Benchmark for CeSc3(BO3)4 (R32)

### Volume
| source | value | notes |
|---|---|---|
| experiment | 11.03 Å³/atom | diffraction |
| PBE | 11.32 Å³/atom | calculated |
| r2SCAN+U | 11.08 Å³/atom | calculated |
| r2SCAN | 11.07 Å³/atom | calculated |